Computed values

DFT-PBE gives T2-phase NaNbO3 (-1% biaxial strain parallel to (110)) a strain-induced change in total energy of 3.628 meV per atom and an average in-plane normal stress (+ tensile, − compressive) of -4.432 GPa.
When InTe (I4/mcm) is measured, the band gap is 0.22 eV (polycrystal, optical absorption). PBE0@PBE gives InTe [P-6m2] a theoretical VBM–CBM gap of 1.3 eV.